DFT results

crystal  symmetry  system  method  remark  result  lab value
Pb₂SnSe₃  #65  -  DFT-r2SCAN  doubtful: it includes the strain energy of another functional's geometry  formation energy -0.57 eV atom⁻¹  -
vanadium(IV) sulfide  #164  +1.2% biaxial strain in the (0001) plane  PBE+D3(BJ)  -  lattice parameter a 3.176 Å; lattice constant c 5.573 Å; ρ_calc 3.925 g cm⁻³; average nearest-neighbour interatomic distance 2.340 Å; smallest first-neighbour distance of vanadium 2.340 Å; distance from V to its farthest first-shell neighbor 2.340 Å  unstrained VS2 (P-3m1): a = 3.231, c = 5.709 Å (powder, 5 K, synchrotron X-ray diffraction)
NaAsF4  R-3m  -  r2SCAN+D3(BJ)  -  calculated band gap Eg 4.20 eV  -
2H-Si₀.₅Ge₀.₅  -  -  GW (G₀W₀@PBE)  -  calculated band gap Eg 0.89 eV  Si0.5Ge0.5 (alloy, amorphous): optical gap 1.45 eV (film, hydrogenated a-Si,Ge:H, about 50 at.% Ge, glow discharge, Tauc plot)
HfCoSi  #216  on the lattice of VCoSi  PET-OMat-S (machine-learned potential)  -  Voigt–Reuss–Hill shear modulus 76.08 GPa; Hill Young's modulus EH 209.2 GPa; C11 431.4 GPa; C12 201.4 GPa; C44 57.37 GPa; Poisson's ratio (Voigt–Reuss–Hill average) 0.375  -
SrPbSnTiO₆  #82  -  SevenNet-l3i5 (machine-learned potential)  -  formation energy -2.26 eV atom⁻¹  -
gallium(II) telluride  -  atomically thin sheet  DFT-PBE  -  electron effective mass 0.27 m₀  -
Nb₅P₆  #193  -0.75% biaxial strain in the (0001) plane  DFT-PBE  -  electronic DOS in a window of about ±0.4 eV centered on the Fermi energy 0.453 states/eV per atom  -